Calculated properties

1. monoclinic Fe-Co compound Fe3Co7(010) (C2/m): r2SCAN+rVV10 surface energy 2.9 J m⁻²
2. AlAsO3 (R-3): HSE06 E_form -2.2 eV atom⁻¹
3. cubic magnesium titanium oxide Mg6TiO8(210) (Fm-3m): r2SCAN surface energy 1.7 J m⁻²
4. Heusler VCo2Si, gap: HSE06, wavelength: 365, period: 100, width: 30, height: 150: an index that was given by hand (remark: with an index that was given by hand) wire-grid polarizer extinction ratio at 365 nm 39.0 dB, 365 nm transmittance as a wire-grid polarizer 75 %, n (film, λ = 365 nm) 2.48, extinction coefficient k of the film at 365 nm 5.11
5. tetragonal Zr-Al-Sn compound Zr5AlSn2(411) (I4/mcm): PBEsol work function φ 3.9 eV
6. Ba4UN4 (C2/m): r2SCAN mean atomic volume 27 Å^3/atom
7. tetragonal EuLi2SiS4 (I-42m): HSE06 calculated VBM–CBM gap 2.6 eV
8. tetragonal CdMgSi2P4(102) (I-4): r2SCAN surface energy 0.9 J m⁻²
9. InGeTe3 (R-3), temperature: 300: HSE06+D3 largest eigenvalue of the κl tensor at 300 K (HSE06 + BTE) 1.92 W/m·K, average lattice thermal conductivity without isotope scattering at 300 K from the Boltzmann transport equation using HSE06 1.56 W/m·K, 4-phonon scattering normalised by total scattering for heat-transporting modes at 300 K (phonon Boltzmann equation, HSE06 hybrid DFT) 6.4 %, Λ at κ_cum/κL = 0.5 (HSE06 phonon BTE, 300 K) 29.8 nm, κL along a at 300 K (HSE06, BTE) 1.92 W/m·K, b-axis lattice thermal conductivity at 300 K (HSE06, phonon BTE) 1.92 W/m·K; vs measured: thermal conductivity 0.78 W/(m K) (polycrystal, 295 K, laser flash with Dulong-Petit heat capacity)
10. NaSrHg (I4/mmm): r2SCAN+rVV10 E_form -0.3 eV atom⁻¹
11. trigonal lithium zinc tungsten oxide Li2Zn2W2O9 (P-3c1): r2SCAN+rVV10 shear elastic modulus 47 GPa, modulus of elasticity 123 GPa
12. InAsS (Pnma): rev-vdW-DF2 E_form -0.3 eV atom⁻¹
13. cubic Ir2CuS4: G0W0 from r2SCAN inelastic lifetime τ of 2 eV electrons in the G0W0 approximation 10.1 fs, electron λ_inel (2 eV, G₀W₀) 4.1 nm, electron λ_inel (5 eV, G₀W₀) 2.6 nm, τh at 2 eV (G₀W₀) 1.9 fs, hole IMFP at 2 eV (G0W0) 0.3 nm
14. monoclinic Na2H4TeO6 (C2/c): r2SCAN+rVV10 mean atomic volume 10 Å^3/atom
15. cubic lutetium oxide Lu2O3 (Ia-3): r2SCANh high-frequency relative permittivity 3.70, lowest zone-center optical phonon frequency 84 cm^-1, highest optical phonon frequency for q → 0 including the nonanalytic term 624 cm^-1; vs measured: electronic permittivity 4
16. CsLiZnS2 (I-4m2): derived from AMSET without the carriers' screening of phonons (r2SCAN's bands fitted to HSE06's, with spin-orbit coupling), and from the phonons' Boltzmann equation (r2SCAN) peak n-type ZT at 600 K with the lattice thermal conductivity scaled from 300 K 0.0797